When orthorhombic ordered Ga₀.₂Al₀.₈P (Imm2) is calculated with GFN1-xTB (tight binding), the bulk modulus is 67 GPa.
We ran EAM (force field) on B2 PdTi (Pm3̄m) and found that its bulk modulus is 150 GPa.
We ran MACE-MPA-0 (machine-learned potential) on cubic SnCd₃Hf₄O₁₂ (Im3̄) and found that its bulk modulus is 175 GPa.
We ran PET-MAD-S 1.6 (machine-learned potential) on ZnHgSeTe (P3m1) and found that its bulk modulus is 47 GPa.
We ran MACE-MPA-0 (machine-learned potential) on LiAg (Pm-3m) (on the lattice of LiPt) and found that its bulk modulus is 118 GPa.
We ran PET-OMat-S (machine-learned potential) on trigonal Ta₂NbC₃ (P3̄m1) and found that its bulk modulus is 304 GPa.
We ran DFT-PBE on rock-salt zirconium nitride (Fm3̄m) and found that its bulk modulus is 250 GPa. As measured, it has a bulk modulus of 216 GPa (single crystal, from measured single-crystal elastic constants).
When TaNbN2 (P3m1) is calculated with PET-OMAD-S (machine-learned potential), the bulk modulus is 249 GPa.